Compound & Space group & Method & Energy of formation [eV/atom] & experimental value \\
\hline
β-RbCrCl3 & C2/m & r2SCAN+U & -1.74 & - \\
Na2HgSe2 & Ibam & r2SCAN+rVV10 & -0.84 & - \\
TlEuCl3 & R-3c & r2SCAN+rVV10 & -2.12 & - \\
elpasolite Cs2NaLaCl6 & Fm-3m & r²SCAN & -2.47 & formation enthalpy = -2391 kJ/mol, or -2.478 eV/atom (ideal cryolite (elpasolite), cubic, single crystal, 298 K, solution calorimetry with thermochemical cycle) \\
patronite VS4 & - & r2SCAN+rVV10 & -0.66 & - \\
RbPbF3 & Pna21 & r²SCAN & -2.69 & - \\
BaCoF4 & Cmc21 & PBE & -2.81 & - \\
SiNHCl7 & P1 & r2SCAN+rVV10 & -0.71 & - \\
LaScGe3 & P63/mmc & r²SCAN & -0.79 & - \\
Ag3V2F14 & R-3 & r2SCAN+U & -2.25 & - \\
CaCoTc2O6 & R3 & r2SCAN+U & -1.98 & - \\
Bi4O5Se & C2/m & r2SCAN+rVV10 & -1.18 & - \\
ZnP2O6 & C2 & r²SCAN & -2.20 & ZnP2O6 (phase not stated): formation enthalpy = -497.9 kcal/mol (single crystal, 298.15 K) \\
Cu2Hg2Se2IBr & P21 & HSE06+D3 & -0.31 & - \\
ZnGaAlTe4 & I-4 & r2SCAN+rVV10 & -0.50 & - \\
AgCl & R3m & r²SCAN & -0.60 & AgCl (Fm-3m): formation enthalpy = -127 kJ/mol (298 K) \\
SrLaNi2O6 & R32 & r²SCAN & -2.15 & - \\
RhAl5 & I4/mcm & PBE & -0.43 & - \\
RbMnF4 & P21/c & r2SCAN+U & -2.97 & - \\
Cs2RbI3 & Cmcm & HSEsol & -1.65 & - \\
Ba2XeO6 & Fm-3m & PBE & -1.03 & - \\
ThTa2O7 & C2/m & r²SCAN & -3.44 & - \\
Ba2ZnN2 & I4/mmm & HSE06 & -0.42 & - \\
Ruddlesden-Popper Sr2TiO4 & I4/mmm & r2SCAN+rVV10 & -3.42 & formation enthalpy = -3.3868 eV/atom (298 K) \\